Computed values

Task: estimate the TASK result for antifluorite potassium selenide (after r2SCAN+rVV10 structural relaxation).
Answer: theoretical E<sub>g</sub> 4.76 eV

Task: estimate the r2SCAN+D4 result for dolerophanite (copper oxysulfate).
Answer: ΔE<sub>f</sub> -1.11 eV per atom
Measurements on Cu2O(SO4) (C2/m) find a formation enthalpy of -223.8 kcal/mol (single crystal, 298 K).

Q: What does DFT-r2SCAN give for hexagonal SmPd2Al3 (P6/mmm)?
A: The ΔE<sub>f</sub> is -0.90 eV per atom.

Q: What does SCAN give for Ta3N5 (Cmcm)?
A: The lattice parameter along the a axis is 3.852 Å, the unit cell dimension b is 10.241 Å and the unit-cell edge length c is 10.274 Å.
When Ta3N5 (Cmcm) is measured, a = 3.893, b = 10.264, c = 10.264 Å (diffraction, on the paper's own axes).

Task: estimate the DFT-PBEsol result for HfRh (Pm-3m).
Answer: ΔE<sub>f</sub> -0.82 eV per atom
Experiment gives it a formation enthalpy of -191.6 kJ/mol (experimental value quoted from Topor and Kleppa).

Q: What does PET-OMATPES (a learned potential that was trained on r2SCAN), at its own relaxed structure and not DFT's give for L21 Cu<sub>2</sub>NiSn?
A: The average volume per atom is 13.5 A^3/atom.
Measurements on it find a volume of 13.26 Å³/atom (diffraction).

Task: estimate the DFT-HSE06 result for cubic silver phosphate.
Answer: theoretical E<sub>g</sub> 1.77 eV

Task: estimate the PBE0 result for Ni<sub>2</sub>NbAl (Fm-3m, cubic).
Answer: ΔE<sub>f</sub> -0.47 eV per atom

Task: estimate the r2SCAN+rVV10 result for NaGe<sub>3</sub>P<sub>3</sub> (Pmc2<sub>1</sub>, orthorhombic).
Answer: lattice parameter along the a axis 3.618 Å, unit cell dimension b 8.320 Å and unit-cell edge length c 10.356 Å
Experimentally, NaGe3P3 (Pmc21) has a = 3.628, b = 8.407, c = 10.332 Å (93 K, diffraction, on the paper's own axes).

Task: estimate the r2SCAN, Reuss's bound, as under hydrostatic pressure result for brucite magnesium hydroxide.
Answer: incompressibility 48 GPa
As measured, Mg(OH)2 (P-3m1) has a bulk modulus of 42 GPa (quasi-hydrostatic compression).

Q: What does HISS give for zinc-blende beryllium selenide (F-43m, cubic) (geometry: r2SCAN)?
A: The theoretical smallest valence-to-conduction band separation at the same k-point is 5.95 eV.
In the lab, it shows a smallest direct gap of 5.5 eV (zincblende, direct gap at zone centre).

Task: estimate the rVV10 result for beta-Ga2O3 (C2/m).
Answer: average volume per atom 11.1 A^3/atom
In the lab, it shows a volume of 10.44 Å³/atom (273 K, diffraction).

Q: What does HSEsol give for gadolinium aluminate perovskite (remark: in its own antiferromagnetic order)?
A: The net magnetic moment μ is 0.00 μB per atom.

Q: What does DFT-HSE06 give for cubic rubidium borohydride (F-43m, cubic)?
A: The shear modulus (isotropic average) is 7.65 GPa, the Young's modulus of a randomly oriented polycrystal is 19.1 GPa, the ν (polycrystalline) is 0.250, the stiffness matrix element C11 is 28.7 GPa, the stiffness matrix element C12 is 4.8 GPa and the stiffness matrix element C13 is 4.8 GPa.

Q: What does HSE06+D3, Reuss's bound, as under hydrostatic pressure give for NaSi<sub>3</sub>BO<sub>8</sub> (P-1, triclinic)?
A: The incompressibility is 74 GPa.
As measured, NaSi3BO8 (P-1) has a bulk modulus of 69 GPa (reedmergnerite, single crystal, high-pressure X-ray diffraction).

Q: What does revPBE give for spinel zinc cobaltite (remark: without LO-TO splitting)?
A: The highest-frequency Γ mode without LO–TO splitting is 659 cm^-1.
Experimentally, ZnCo2O4 (spinel, Fd-3m) has a highest zone-centre phonon of 686.31 cm⁻¹ (A1g, highest Raman mode, cation-disordered electrodeposited film, Raman spectroscopy).

Q: What does rev-vdW-DF2 give for B2 LuIr (Pm-3m)?
A: The average volume per atom is 18.6 A^3/atom.
Experiment gives it a volume of 18.50 Å³/atom (diffraction).

Task: estimate the MACE-MPA-0 (a learned potential that was trained on PBE), at its own relaxed structure and not DFT's result for L21 Co<sub>2</sub>TiAl.
Answer: average volume per atom 12.4 A^3/atom

Q: What does HSE06+D3 give for grossular (Ca<sub>3</sub>Al<sub>2</sub>Si<sub>3</sub>O<sub>12</sub>)?
A: The average volume per atom is 10.2 A^3/atom.
In experiments on it, the volume is 10.39 Å³/atom (293 K, diffraction).

Task: estimate the RPBE result for filled skutterudite Ru4PrP12.
Answer: ΔE<sub>f</sub> -0.62 eV per atom

Task: estimate the r2SCANh result for terbium tetraboride (P4/mbm, tetragonal).
Answer: incompressibility 188 GPa
Measurements on it find a bulk modulus of 176.1 GPa (powder, 295 K, diamond-cell XRD to 10 GPa).

Q: What does PET-OMATPES (a learned potential that was trained on r2SCAN), at its own relaxed structure and not DFT's give for alpha-sodium tetraborate?
A: The average volume per atom is 11.1 A^3/atom.
As measured, Na2B4O7 (P-1) has a volume of 11.34 Å³/atom (298 K, diffraction).

Task: estimate the G0W0@r2SCAN+U with spin-orbit coupling result for ferberite (FeWO4) (P2/c) (on the r2SCAN+U structure).
Answer: theoretical E<sub>g</sub> 1.63 eV

Task: estimate the DFT-PBEsol result for barium magnesium niobate (P-3m1, trigonal).
Answer: electronic contribution to the dielectric constant 4.93